Computed values

[MACE-MPA-0 (machine-learned potential)] TiZrMoSi6 in P2, monoclinic (remark: without LO-TO splitting): maximum zone-center phonon frequency (no LO-TO splitting) = 380 1/cm
[r2SCAN meta-GGA] Ga4PAsSb2 in R3m, rhombohedral, at 1.5 GPa (remark: without LO-TO splitting): maximum zone-center phonon frequency (no LO-TO splitting) = 361 1/cm
[r2SCAN meta-GGA] SrGaAs in P3m1 (remark: without LO-TO splitting): maximum zone-center phonon frequency (no LO-TO splitting) = 203 1/cm
[r2SCAN+D3(BJ)] InNbO4 in Pnc2, orthorhombic, +1.2% biaxial strain in the (001) plane (remark: without LO-TO splitting): maximum zone-center phonon frequency (no LO-TO splitting) = 831 1/cm; vs lab value: unstrained InNbO4 (P2/c): highest zone-centre phonon = 817 cm⁻¹ (powder, Raman spectroscopy)